TM run on CaTi2N3 (Immm) finished: average volume per atom = 12 Å^3/atom
r²SCAN run on D022 VNi3 (I4/mmm), -1.5% biaxial strain in the (001) plane finished: average volume per atom = 11 Å^3/atom; vs experiment: unstrained VNi3 (I4/mmm): volume = 11.14 Å³/atom (diffraction)
PBE0 run on Zn2HfO4 (Cmmm) finished: average volume per atom = 12 Å^3/atom
r²SCAN+rVV10 run on Zr3NiO (Cmcm) finished: average volume per atom = 16 Å^3/atom
MS-PBEl run on TiGeO4 (I-4m2) finished: average volume per atom = 11 Å^3/atom
LDA run on Nb5WC3 (P3m1) finished: average volume per atom = 13 Å^3/atom
PBEsol run on Sc2BiAsO6 (R3m) finished: average volume per atom = 14 Å^3/atom
r²SCAN run on MoPt (Pmma), -0.8% biaxial strain in the (010) plane finished: average volume per atom = 15 Å^3/atom
PBEsol run on CaAu2As2 (I4/mmm) finished: average volume per atom = 21 Å^3/atom
PBEsol run on Sr2Ir2AlSi (P4mm) finished: average volume per atom = 23 Å^3/atom
PBEsol run on AlSiP (R3m) finished: average volume per atom = 20 Å^3/atom
r²SCAN+rVV10 run on InTi2AlSb4 (R3m) finished: average volume per atom = 28 Å^3/atom
OFR2 run on MoPd2Au2 (P-3m1) finished: average volume per atom = 16 Å^3/atom
PBEsol run on Na2TiTeO6 (R3), -0.8% biaxial strain in the (0001) plane finished: average volume per atom = 12 Å^3/atom
MACE-MPA-0+D3(BJ) (machine-learned potential) run on Li2CdSnS4 (I-42m), -1.5% biaxial strain in the (001) plane finished: average volume per atom = 22 Å^3/atom; vs experiment: unstrained Li2CdSnS4 (Pmn21): volume = 22.48 Å³/atom (296 K, diffraction)
HISS run on CdZnPb2Sb4 (I-4) finished: average volume per atom = 34 Å^3/atom